| compound | symmetry | method | remark | volume [Å³ per atom] | expt. |
|---|---|---|---|---|---|
| ZrSnGeSiO8 | Imm2 | MACE-MPA-0 (machine-learned potential) | - | 10.9 | - |
| W2Ta2CN3 | P3m1 | PET-OMat-S (machine-learned potential) | - | 10.8 | - |
| Ni3Fe2 | R-3m | MACE-MPA-0 (machine-learned potential) | - | 11.3 | - |
| WSSe | R3m | PBE+D3(BJ) | - | 18.6 | - |
| AuAg | P4/mmm | r2SCAN+rVV10 | - | 17.0 | - |
| Mo3S5Se | Cm | PBE+D3(BJ) | - | 17.6 | - |
| Sn2KAsBr2 | P-6m2 | DFT-PBE | - | 32.5 | - |
| HgCdSTe | R3m | Stillinger-Weber (force field) | - | 29.1 | - |
| AlGa2P3 | Cc | GFN1-xTB (tight binding) | - | 22.1 | - |
| SnGeTe2 | Cm | DFT-PBEsol | - | 28.3 | - |
| ordered Zr0.5Ti0.5Si | Pmc21 | PET-OMat-S (machine-learned potential) | - | 16.5 | - |
| Os2CrFeSb6As2 | Cm | DFT-PBE | doubtful | 21.1 | - |
| high tridymite (SiO2) | - | SevenNet-l3i5 (machine-learned potential) | - | 17.3 | volume = 15.23 Å³/atom (diffraction) |
| ordered ZnSe0.25S0.75 | P-43m | PET-MAD-S 1.6 (machine-learned potential) | - | 20.4 | - |
| ordered Sn0.75Si0.25 | P3m1 | DFT-PBE | - | 32.2 | - |
| fergusonite YNbO4 | C2/c | r2SCAN+D3(BJ)-ATM | - | 12.2 | volume = 12.22 Å³/atom (diffraction) |